compound, space group, case, expt., theory, remark, computed band-gap energy [eV]
SnGeSSe, Pmc21, "two-dimensional crystal, 1 ML", -, HSE06@PBE, -, 1.57
(010)-oriented Hg2SSe surface, Cm, 10.6 Å thick layer, -, DFT (PBEsol), -, 0.69
(11-20)-oriented InAlPAs surface, R3m, 16.3 Å thick layer, -, HSE06@PBE, -, 1.52
AlCu, P-6m2, -, "AlCu (body-centered orthorhombic): band gap 0 eV (metallic, no gap)", rSCAN, -, 0.00
(001)-oriented Fe2GeSi surface, P21, 13.8 Å thick layer, -, DFT (PBE), -, 0.00
CaMgSi, F-43m, -, CaMgSi (Pnma): band gap 0.26 eV (photoemission), DFT-LDA, -, 0.74
sodium bismuth sulfide, I41/amd, -, "NaBiS2 (alloy, Fm-3m): band gap 1.4 eV (nanostructure, optical absorption)", DFT-LDA, "doubtful: the k-points may have missed a band edge, or a crossing of bands", 0.69
WMoTe4, Pmn21, "two-dimensional crystal, 1 ML", -, optB86b-vdW, -, 0.00
LaPd2In, P63/mmc, "(10-10) surface, 8.0 Å film", -, DFT (PBE), -, 0.00
BiAsSe2Te, R3m, -, -, HSE06@PBE, -, 0.77
strontium titanate, P4/mbm, -, "SrTiO3 (Pm-3m): band gap 3.2 eV (powder, photoelectrochemical photocurrent spectrum)", GW (G0W0@PBE), -, 3.35
(11-20)-oriented MgCdTe2 surface, R3m, 9.2 Å thick layer, -, PBE+D4, -, 1.97
(11-20)-oriented CsRbSnF6 surface, P3m1, 9.3 Å thick layer, -, HSE06 hybrid DFT, -, 7.34
Ga2SeS, P63mc, "sheet, 2 layers", -, HSE06@PBE, -, 2.55
(100)-oriented YNi2Si2 surface, I4/mmm, 7.9 Å thick layer, -, DFT (PBE), -, 0.00
PtNiGeSi, P21/m, "(010) surface, 5.3 Å film", -, DFT (PBE), -, 0.00